DFT results

Au2V (space group I4/mmm, no. 139) by HSE06 hybrid DFT (remark: not the ground state) => computed band gap 0.00 eV
Ir3Au (space group R-3m), +1% biaxial strain in the (0001) plane by TASK => density of states within about 0.2 eV of the Fermi level 0.854 states/eV per atom, mean Fermi velocity 5.659 10⁵ m/s
xenotime-type LuPO4, -1.5% uniaxial strain parallel to [001] by r2SCAN meta-GGA => mean transverse strain 0.482 %
ZnAg3Zr4Bi4 (space group I4mm), on the lattice of Mg3ZnZr4Bi4 by DFT (PBEsol) => computed band gap 0.00 eV
CdLiTeI (space group R3m, no. 160) by HSE06 hybrid DFT => computed band gap 2.26 eV
Zn3Ir6MoCr2 (space group Cmmm, no. 65) by DFT (PBEsol) => longitudinal speed of sound in a polycrystal 5.260 km/s, transverse speed of sound in a polycrystal 2.870 km/s, elastic Debye temperature 400.5 K
CuMgNaF6 (space group P312, no. 149) by DFT (PBEsol) (remark: doubtful) => electron effective mass 6.26 m_e
ZnHg2SeTe2 (space group Imm2, no. 44), -2.4% uniaxial strain parallel to [100] by r2SCAN+D3(BJ)+SOC (remark: doubtful: the gap is so narrow that the bands may be crossed or inverted) => computed smallest direct gap 0.115 eV
VAlO4 (space group F-43m, no. 216) by PET-MAD-S 1.6 (machine-learned potential) => volume 20.9 Å³/atom
HfTi2Re (space group Immm) by r2SCAN meta-GGA => lowest optical phonon at the zone centre (negative if imaginary) 105.1 cm⁻¹
ScY3O6 (space group R-3, no. 148) by G0W0+BSE => binding energy of the lowest direct exciton 0.789 eV, energy of the lowest bright exciton 5.965 eV, refractive index at 589 nm with excitons 1.937
InAl3BSb5 (space group R3m) by DFT (PBEsol) => volume 27.9 Å³/atom
V2TeSe3 (space group P-3m1, no. 164) by HSEsol => computed band gap 0.00 eV
GaInZn4O7 (space group P6_3/mmc, no. 194), under biaxial strain of -3.6% in the (11-20) plane, other dimensions fixed by PBE0 => computed smallest direct gap 3.716 eV
Tl2MgCaBr6 (space group R-3, no. 148) by r2SCAN meta-GGA => elastic Debye temperature 110.7 K
PtAu2Zn3 (space group P4/mmm) by HSE06 hybrid DFT (remark: without LO-TO splitting) => highest zone-center phonon 188 cm-1
InMgRbBr6 (space group P312, no. 149), keeping the RbCdInBr6 lattice by B3PW91 => computed smallest direct gap 4.283 eV
AlB4N5 (space group R3m, no. 160), under 5 GPa pressure by r2SCAN meta-GGA (remark: without LO-TO splitting) => highest zone-center phonon 1282 cm-1
AlAuHf (space group F-43m, no. 216), +1% (001) biaxial strain by PBEsol on HSE06 bands + spin-orbit coupling => electron mobility at 300 K (mean over directions) 347.3 cm²/(V s), electron mobility at 300 K (in the strained plane, on average) 367.7 cm²/(V s), electron mobility at 300 K (normal to the strained plane) 306.4 cm²/(V s)
Li2AgZn (space group P4/mmm), at 6 GPa by HSE06 hybrid DFT => lowest optical phonon at the zone centre (negative if imaginary) 114.3 cm⁻¹
HfTiSSe3 (space group P3m1, no. 156) by rVV10 => formation energy -1.27 eV/atom
AuYSrSeTe2 (space group Cmcm, no. 63) by HSE06 hybrid DFT => volume 28.5 Å³/atom
Y2C3N6 (space group C2/m, no. 12), under biaxial strain of +2.4% in the (001) plane, other dimensions fixed by r2SCAN meta-GGA => computed band gap 2.83 eV
Hf2N (space group I41/amd) by HSE06 hybrid DFT => density of states within about 0.2 eV of the Fermi level 0.335 states/eV per atom
Ta10AgAu (space group C2/m) by BEEF-vdW => volume 18.2 Å³/atom
AlAuS2 (space group I-42d, no. 122) by PBEsol+SOC => hole mass (harmonic mean over directions) 0.462 m_e
Sn5SrTe6 (space group C2/m, no. 12) by HISS+SOC => computed band gap 0.61 eV
Sn4HgCd3S4 (space group Cm, no. 8), +2% uniaxial strain parallel to [001] by DFT (PBEsol) => longest distance from Cd to its first shell of neighbours 3.479 Å, mean transverse strain -0.687 %
ZnCd4Mg2S7 (space group R3m, no. 160) by r2SCAN meta-GGA => formation energy -1.07 eV/atom
AgCd2InS4 (space group I-42m) by DFT-LDA => formation energy -0.59 eV/atom
HgMgS2 (space group Pmc2_1, no. 26) by evGW@r2SCAN => computed band gap 2.72 eV
B1 NaBr by DFT-LDA => volume 24.3 Å³/atom [experiment: volume 26.64 Å³/atom (diffraction)]